Simulation summary

With rev-vdW-DF2, we obtain for AuGaO2 in P4mm a calculated electronic band gap of 0.00 eV.
With RPBE, we obtain for BaSrHfTiO6 in F-43m a calculated electronic band gap of 2.45 eV.
With HSE06@PBE, we obtain for ordered Mg₀.₂₅Cd₀.₅Zn₀.₂₅Te in I4̄ (+0.5% biaxial strain in the (001) plane) a calculated electronic band gap of 1.77 eV.
Calculations on V in Im-3m (+1.5% biaxial strain in the (110) plane, other dimensions held) with GGA-PBE yield a calculated electronic band gap of 0.00 eV. In experiments on unstrained V (Im-3m), the band gap is 0 eV (a metal, no gap).
Calculations on ordered Cs₀.₅Na₀.₅PbI₃ in P4/mmm with WC yield a calculated electronic band gap of 1.21 eV.
Calculations on a sheet of HfSeO (+2% biaxial strain in its plane) with HSE06@PBE yield a calculated electronic band gap of 2.25 eV.
Calculations on ordered In₀.₂₅Ga₀.₂₅Al₀.₅As₀.₇₅Sb₀.₂₅ in P2₁ with HSE06 yield a calculated electronic band gap of 1.42 eV.
Calculations on ordered CsZnCl₁.₅Br₁.₅ in P6̄m2 with PBE0@PBE yield a calculated electronic band gap of 5.51 eV.
Calculations on BiCdFHg in P6̄m2 with PBE+D3(BJ) yield a calculated electronic band gap of 0.00 eV.
With LDA, we obtain for potassium tantalate in Pm3̄m a calculated electronic band gap of 2.07 eV. Measurements on it find a band gap of 3.62 eV (perovskite, cubic, 286 K, second of two analyses, Faraday effect).
Calculations on ordered Ga₀.₁₂₅Al₀.₈₇₅As₀.₅Sb₀.₅ in Cm with HSE06@PBE yield a calculated electronic band gap of 1.13 eV.
With HSE06, we obtain for ordered Hf₀.₂Zr₀.₈O₂ in R3̄m a calculated electronic band gap of 5.02 eV.